Computed values

formula; space group; case; observed; theory; volume [Å³ per atom]
GePbO2; P4mm, tetragonal; 3 GPa; -; PBE+U; 16.0
PtNiF6; R-3, rhombohedral; under biaxial strain of -0.75% in the (0001) plane; unstrained PtNiF6 (R-3): volume = 12.00 Å³/atom (diffraction); PET-OMat-S (machine-learned potential); 12.6
InHg; P-6m2, hexagonal; -; InHg (R-3m): volume = 24.34 Å³/atom (diffraction); DFT (LDA); 23.6
K2Br3; R-3c; -; -; DFT (r2SCAN); 35.8
Sn2Fe3Mo3; Amm2, orthorhombic; +2.4% axial strain in the [001] direction; -; MACE-MPA-0 (machine-learned potential); 15.7
Cr3Ge; Pm-3m, cubic; under biaxial strain of -1.5% in the (111) plane; -; DFT (r2SCAN); 11.8
TaTi; R-3m, rhombohedral; -; -; EAM (force field); 17.7
ordered SnSe1.5S0.5; Cm, monoclinic; -; -; DFT (LDA); 23.7
CoCaSi2O6; C2/c, monoclinic; -2% axial strain in the [010] direction; unstrained CoCaSi2O6 (C2/c): volume = 11.09 Å³/atom (diffraction); DFT-PBEsol; 10.8
V3Si; P6_3/mmc, hexagonal; -; V3Si (Pm-3n): volume = 13.24 Å³/atom (diffraction); PET-OMat-S (machine-learned potential); 13.2
WMoSe4; P-3m1; -; -; optB88-vdW; 21.4
rock-salt LaS; Fm-3m, cubic; -; volume = 25.08 Å³/atom (diffraction); r2SCAN+D3(BJ); 25.1
NbHfGe2; R-3m, rhombohedral; -; -; DFT-PBE; 19.0
HgCaOS; P6_3mc, hexagonal; under biaxial strain of -1.6% in the (0001) plane; -; SevenNet-0 (machine-learned potential); 20.1
Sn2Si2CGe3; R3m, rhombohedral; -; -; PET-OMat-S (machine-learned potential); 22.6
Sr2RuNbO6; I4/m; -1.5% biaxial strain in the (001) plane; -; MACE-MPA-0 (machine-learned potential); 12.9